Simulation summary

r²SCAN gives ScBa2HO3 (space group I4mm, tetragonal) an atomic volume of 16.7 Å³ per atom. r2SCAN+rVV10 predicts that ZrSeS2 (space group P21/m, monoclinic) has an atomic volume of 21.7 Å³ per atom. r2SCAN+U gives CrVO4 (space group Cmmm) an atomic volume of 9.7 Å³ per atom. When CrVO4 (Cmcm) is measured, the volume is 11.38 Å³/atom (diffraction). r²SCAN predicts that PbCl2-type ThS2 (space group Pnma) has an atomic volume of 22.6 Å³ per atom. Measurements on it find a volume of 22.29 Å³/atom (diffraction). r2SCAN+rVV10 predicts that USb2O6 (space group C2/m, monoclinic) has an atomic volume of 14.7 Å³ per atom. Measurements on it find a volume of 14.96 Å³/atom (diffraction). r2SCAN+rVV10 gives GaS (space group C2/m, monoclinic) an atomic volume of 21.8 Å³ per atom. When GaS (P63/mmc) is measured, the volume is 21.57 Å³/atom (diffraction). r²SCAN predicts that Ir2Lu2Te (space group R-3m, rhombohedral) has an atomic volume of 23.6 Å³ per atom. r²SCAN gives VSiAs (space group I4mm) an atomic volume of 13.6 Å³ per atom. r²SCAN gives ScHO (space group P21/c, monoclinic) an atomic volume of 11.1 Å³ per atom. r²SCAN gives Bi2Rh6Cs3As4 (space group I4/mmm, tetragonal) an atomic volume of 25.8 Å³ per atom. r²SCAN gives Rh2LiP2 (space group P-4m2, tetragonal) an atomic volume of 17.9 Å³ per atom. optB86b-vdW predicts that PtTeICl (space group P21/m, monoclinic) has an atomic volume of 25.7 Å³ per atom. r²SCAN gives RbLi2AcF6 (space group P4/mmm) an atomic volume of 12.3 Å³ per atom. r²SCAN gives U2Rb2O7 (space group C2/m, monoclinic) an atomic volume of 18.7 Å³ per atom. Measurements on U2Rb2O7 (P21/c) find a volume of 17.53 Å³/atom (diffraction). r2SCAN+rVV10 predicts that CuZrSiP (space group P4/nmm, tetragonal) has an atomic volume of 15.1 Å³ per atom. r2SCAN+rVV10 predicts that Rb2HfF6 (space group P-3m1) has an atomic volume of 16.5 Å³ per atom. Experiment gives it a volume of 17.43 Å³/atom (diffraction).